DFT results

crystal; symmetry; system; method; remark; ω_max(Γ) [cm⁻¹]; observed
IrCoV2Si2; P-4m2, #115; -; PBEsol; without LO-TO splitting; 414; -
Ga2ZnIr2Co2Mn; P4mm, #99; -; MACE-MPA-0 (machine-learned potential); without LO-TO splitting; 245; -
TaCs3O4; Imm2, #44; -; PET-MAD-S 1.6+D3(BJ) (machine-learned potential); without LO-TO splitting; 840; -
InSc2AlN4; P2/m, #10; -; PBEsol; without LO-TO splitting; 677; -
Al3Ni; Pmmm, #47; +1.6% biaxial strain in the (001) plane; PBEsol; without LO-TO splitting; 397; -
RbH2I; Pmmn, #59; -; r2SCAN+D3(BJ); "doubtful: it relaxed to a cell whose proportions differ from the given one's by over 8%; without LO-TO splitting"; 4330; -
zinc-blende ZnSe; F-43m, #216; -; LDA; without LO-TO splitting; 221; highest zone-centre phonon 205 cm⁻¹ (zinc blende, powder, 300 K, Raman scattering)
CdZnAgPd; F-43m, #216; -; PET-OMat-S (machine-learned potential); without LO-TO splitting; 153; -
Ga2In2Au7; C2/m, #12; -; PET-OMAD-S (machine-learned potential); without LO-TO splitting; 190; -
Y4Ru4Ga; C2/m; -; SevenNet-0 (machine-learned potential); without LO-TO splitting; 218; -
Al7N2P3As2; R3m, #160; -; PET-OMAD-S (machine-learned potential); without LO-TO splitting; 693; -
Ti2Zr2Si3; C2/m, #12; -; PET-OMat-S (machine-learned potential); without LO-TO splitting; 373; -
C20H20AsF6O4S12; P-1, #2; at 1 GPa; rVV10; without LO-TO splitting; 3091; -
C10H2I2O2S2; P21/c, #14; at 6 GPa; CHGNet 0.3.0+D3(BJ) (machine-learned potential); without LO-TO splitting; 3209; -
In3BP4; Imm2, #44; -; PET-MAD-S 1.6 (machine-learned potential); without LO-TO splitting; 955; -
InSr2; P-62m, #189; -; HSE12; without LO-TO splitting; 121; -